First-principles data

compound	space group	theory	remark	E_form [eV atom⁻¹]	experiment
cubic cobaltous oxide	Fm3̄m	r2SCAN+D4	-	-1.11	formation enthalpy = -237.9 kJ/mol
L21 Mn₂VAl	-	MS2	-	-0.38	-
gamma-disilver tungstate	-	DFT (LDA)	-	-1.37	Ag2WO4 (phase not stated): formation enthalpy = -221.2 kcal/mol (298 K)
TlAsSe₂	P2₁/c	optB88-vdW	-	-0.25	-
V2GeC	P63/mmc	OFR2	-	-0.55	-
orthorhombic perovskite neodymium scandium oxide	-	vdW-DF2	-	-3.84	-
YCu	Pm3̄m	DFT (PBE)	-	-0.25	formation enthalpy = -39 kJ/mol, or -0.2 eV/atom
BaV₂O₅(SeO₃)	Pnma	r2SCAN0	-	-2.33	-
rock-salt ytterbium(II) selenide	-	DFT (PBE)	-	-1.92	formation enthalpy = -443.9 kJ/mol, or -2.3004 eV/atom (298 K)
Ag₂In₂GeSe₆	Cc	PBE0	-	-0.49	-
PbF2	Fm-3m	SCAN	-	-2.48	formation enthalpy = -676.13 kJ/mol (beta)
B2 titanium nickelide	Pm3̄m	MACE-MPA-0 (a learned potential that was trained on PBE), at its own relaxed structure and not DFT's	-	-0.35	formation enthalpy = -67 kJ/mol (B2)
Na₂ZnSn₂S₆	Fdd2	rev-vdW-DF2	-	-0.74	-
CaZn2P2	P-3m1	BLYP	-	-0.75	-
awaruite (FeNi₃)	-	AM05	-	-0.07	-
Rb₂CuVS₄	Fddd	r2SCAN+D4	-	-1.20	-
PbVO₃Cl	Pnma	LAK	-	-2.19	-
Ba4Ag3Ge20	Pm-3n	HSEsol	-	-0.29	-
HgF (dimercury difluoride)	I4/mmm	DFT (PBEsol)	-	-1.18	formation enthalpy = -485 kJ/mol for Hg2F2, or -1.26 eV/atom (298 K)
HgSO₄ (mercury(II) sulfate)	Pmn2₁	DFT (r2SCAN)	-	-1.13	formation enthalpy = -704.17 kJ/mol, or -1.2164 eV/atom (298 K)
zircon-type yttrium orthoarsenate	I4₁/amd	DFT (r2SCAN)	-	-2.61	-
KAg₂PS₄	I4̄2m	hybrid DFT (HSE06)	-	-0.58	-
ZnAs	Pbca	DFT (r2SCAN)	-	-0.20	-
A15 V3Sn	Pm-3n	optB88-vdW	-	-0.04	formation enthalpy = -66.9 kJ/mol (cubic, 298 K)
Rb₂ZrF₆ (rubidium hexafluorozirconate)	P3̄m1	revPBE	-	-3.32	-
wulfenite (lead molybdenum oxide)	-	HSEsol	-	-1.80	formation enthalpy = -1052.3 kJ/mol (wulfenite, 298 K)
Fe2P-type Pt2Ge	P-62m	r2SCAN, corrected for spin-orbit coupling	-	-0.31	-
double perovskite barium magnesium tungstate	-	DFT (PBEsol)	-	-2.85	-
ZrGeTe₄	Cmc2₁	B3LYP	it relaxed far from the starting structure	-0.59	-
EuIn₂As₂	P6₃/mmc	DFT (PBEsol)	-	-0.62	-
stannite Cu2ZnGeSe4	I-42m	MS2	-	-0.30	-
In₂Te₃ (indium sesquitelluride)	Imm2	revTPSS	-	-0.27	In2Te3 (F-43m): formation enthalpy = -47 kcal/mol, or -0.408 eV/atom (298 K)